Computed values

According to GGA-PBEsol, defect chalcopyrite CdIn₂Se₄ has a hole conductivity effective mass (directional harmonic mean) of 0.216 m₀.
At the rev-vdW-DF2 level, Sn [Fmmm] shows a cell volume per atom of 28 Å3/atom. In experiments on Sn (I41/amd), the volume is 27.05 Å³/atom (diffraction).
At the PBE0@PBE level, SnPbSi₂O₈ [Imm2, orthorhombic] (5 GPa) shows a theoretical minimum vertical band gap of 3.941 eV.
At the GGA-PBE level, NbW [Cmmm] (+1.5% uniaxial strain along [010], other dimensions held) shows a min. optical phonon freq. at Γ (imag. as negative) of 163.9 cm-1.
At the rev-vdW-DF2 level, MnNiP₂S₆ [C2, monoclinic] (remark: doubtful: the gap is so narrow that the bands may be inverted) shows a hole conductivity effective mass (directional harmonic mean) of 0.731 m₀.
At the GW (G0W0@PBE) level, ordered AlSe₀.₇₅S₀.₂₅ [P3m1, trigonal] (ε_biax = +3% in the (0001) plane) shows a theoretical minimum vertical band gap of 2.620 eV.
According to PBE+D3(BJ), Mg₂AsBr [P3m1, trigonal] has a crystallographic density D_x of 3.262 g cm⁻³, a mean distance to the closest neighbouring atom of 2.584 Å, a lattice constant a of 4.241 Å, a unit-cell edge length c of 19.95 Å and an average first-shell bond length around the Mg site of 2.610 Å.
At the WC level, the iron platinum germanide Fe₆PtGe [P4/mmm, tetragonal] (-1.6% [001] uniaxial strain) shows a near-Fermi-level density of states (DOS, window half-width ≈ 0.2 eV) of 0.778 states/eV per atom, a spin polarisation of the electronic states near the Fermi level of -22.24 % and a largest single-site spin moment (m_max) of 2.589 Bohr magnetons.
At the optB86b-vdW level, LiZnAuSn intermetallic [F4̄3m, cubic] (1.5 GPa) shows a cell volume per atom of 17 Å3/atom.
According to GGA-PBEsol, cubic PbTiO3 [Pm-3m] has a Hill-averaged shear modulus G_H of 98.86 GPa, a VRH-averaged elastic modulus E of 252.8 GPa, a c11 of 318.2 GPa, a c12 of 125.9 GPa and a c44 of 100.7 GPa. Experiment gives it a C11 of 234 GPa (cubic paraelectric, 783 K) and a C44 of 62 GPa (cubic paraelectric, 783 K). Experiment gives PbTiO3 (P4mm) a Young's modulus of 81 GPa (298 K).
At the r2SCAN+D3(BJ) level, Au₅HCl₄ [I4/mmm, tetragonal] (1.5 GPa) shows a relative volume change of -6.547 %.
At the PBE+SOC level, Ag3Ga3Sn2 [Pmm2] (remark: doubtful: it includes the strain energy of another functional's geometry) shows an enthalpy of formation of 0.0 eV per atom.
According to PBE+U, EuAg2Ga [Pnma] has a cell volume per atom of 23 Å3/atom.
At the GGA-PBEsol level, the cobalt hafnium zirconium germanide Co₄HfZrGe₄ [Cmmm, orthorhombic] shows a lattice constant a of 5.329 Å, a lattice parameter b of 9.923 Å, a unit-cell edge length c of 5.328 Å, a crystallographic density D_x of 9.382 g cm⁻³ and a mean distance to the closest neighbouring atom of 2.405 Å.
According to GGA-PBEsol, MgZnNF [P3m1, trigonal] (remark: without LO-TO splitting) has a maximum zone-center phonon frequency (no LO-TO splitting) of 646 cm-1.
According to optB86b-vdW, Pt4GeSi [C2/m] has a near-Fermi-level density of states (DOS, window half-width ≈ 0.2 eV) of 0.256 states/eV per atom.